Calculated properties

r2SCAN meta-GGA predicts that A15 elemental chromium has a volume of 11.5 A^3/atom. As measured, Cr (Im-3m) has a volume of 11.99 Å³/atom (diffraction).
r2SCAN+rVV10 predicts that the (11-1) surface of Cs3GeTe3 [C2/c] has a surface energy of 0.27 J/m2.